{"formula": "CsIn4Br5", "sg": "I4/m", "xc": "LAK", "theoretical direct gap E_g,dir [eV]": 2.321}
{"formula": "zircon-type HfO4Si", "case": "+3% biaxial strain parallel to (001)", "xc": "r²SCAN", "theoretical direct gap E_g,dir [eV]": 5.899}
{"formula": "Mg5SSeTe3", "sg": "R3m", "case": "-0.8% uniaxial strain along [0001]", "xc": "HSE06", "theoretical direct gap E_g,dir [eV]": 2.564}
{"formula": "CuGaTe4Zn2", "sg": "I-42m, No. 121", "xc": "HSE06", "theoretical direct gap E_g,dir [eV]": 1.690}
{"formula": "beta-O3Te", "case": "+2.4% (0001) biaxial strain, out-of-plane dimension fixed", "xc": "HSE06", "theoretical direct gap E_g,dir [eV]": 2.597}
{"formula": "SnSi2", "sg": "I-4m2", "xc": "mBJ", "theoretical direct gap E_g,dir [eV]": 0.873}
{"formula": "SSe2TeZn4", "sg": "Pmm2, No. 25", "xc": "r2SCAN0", "theoretical direct gap E_g,dir [eV]": 3.067}
{"formula": "BeSe3Zn2", "sg": "Imm2, No. 44", "case": "at the lattice parameters of BeZn2S3", "xc": "PBEsol", "theoretical direct gap E_g,dir [eV]": 2.433}
{"formula": "Ag3C6LiNa2", "sg": "R32, No. 155", "case": "uniaxial strain ∥ [11-20]: +0.75%", "xc": "HSE06", "theoretical direct gap E_g,dir [eV]": 3.518}
{"formula": "H4Li2Pt", "sg": "I4/mmm, No. 139", "xc": "MS2", "theoretical direct gap E_g,dir [eV]": 2.374}
{"formula": "O2Te", "sg": "Fdd2, No. 43", "xc": "MVS", "theoretical direct gap E_g,dir [eV]": 4.748, "lab value": "O2Te (alpha-O2Te (paratellurite), P41212): smallest direct gap 3.79 eV (powder, diffuse reflectance spectroscopy)"}
{"formula": "HgZn3Te4", "sg": "R3m", "xc": "r²SCAN", "theoretical direct gap E_g,dir [eV]": 0.795}